## orthorhombic TiTaCu₅Pt in No. 25, -3.6% (001) biaxial strain
PBEsol results
D(E) averaged from about 0.2 eV below to about 0.2 eV above EF: 0.657 states/eV per atom
strain-induced change in total energy: 29.65 meV per atom
direction-averaged in-plane stress σip (positive for tension): -10.22 GPa

## rhombohedral disilicon hexaiodide (SiI₃) in No. 148
HSE06+D3 results
a: 7.379 Å
calculated density: 3.737 g/cm3
average nearest-neighbor distance ⟨dNN⟩: 2.413 Å
measured: a = 7.144, c = 22.213 Å (173 K, diffraction)

## orthorhombic InB₃N₃P in No. 44
r2SCAN+D3(BJ) results
D(E) averaged from about 0.2 eV below to about 0.2 eV above EF: 0.263 states/eV per atom

## triclinic C₇H₇Cl₂CuN₇ in No. 2, 3 GPa
mTASK results
calculated electronic band gap: 1.1 eV

## rhombohedral Li₇SbO₆ in No. 146
PBEsol results
average volume per atom: 9 Å^3/atom
measured: volume 9.05 Å³/atom (diffraction)

## monoclinic CrTa₄NbB₆ in No. 10
r2SCAN results
bulk modulus B0: 256 GPa

## trigonal strontium metaniobate (SrNb₂O₆) in No. 162
SevenNet-0 (machine-learned potential) results
remark: without LO-TO splitting
highest phonon wavenumber at q = 0 (without LO–TO splitting): 708 cm^-1

## rhombohedral K₅HF₄ in No. 166
r2SCAN results
average volume per atom: 19 Å^3/atom

## tetragonal Fe₄Co₂SiGe in No. 115, +6.75% shear, axes [001] and [100]
r2SCAN results
average nearest-neighbor distance ⟨dNN⟩: 2.351 Å
shortest center-to-vertex distance in the Fe coordination polyhedron: 2.344 Å
maximum first-shell Fe–neighbour separation r_max: 2.876 Å

## tetragonal MgHF in No. 109
r2SCAN results
energy difference ΔE with respect to the Pmn21 ordered configuration: -3.245 meV per atom

## cubic PtAg₃ in No. 221, 4 GPa
EAM (force field) results
average volume per atom: 16 Å^3/atom

## monoclinic C₂H₆Cd in No. 14, +4.5% shear, axes [010] and [100]
r2SCAN+D3(BJ) results
electron effective mass m*: 0.98 m_0

## Y2Zn2Cu in C2/m, on the lattice of La2Zn2Cu
PBEsol results
D(E) averaged from about 0.2 eV below to about 0.2 eV above EF: 0.821 states/eV per atom
Voigt–Reuss–Hill shear modulus: 20.27 GPa
aggregate Young's modulus Y (VRH): 52.78 GPa
isotropic Poisson ratio (VRH): 0.302
longitudinal sound speed in the polycrystalline material: 3.580 km/s
isotropic aggregate VS: 1.907 km/s

## Pb2ZrTiO6 in P4/mmm
PBEsol+U results
calculated electronic band gap: 2.1 eV

## tetragonal Na₂TlPSe₄ in No. 121
HSE06 results
calculated electronic band gap: 2.8 eV

## rhombohedral Sn₂Zn₅Se₂Te₅ in No. 160
PBEsol results
formation enthalpy: -0.3 eV atom⁻¹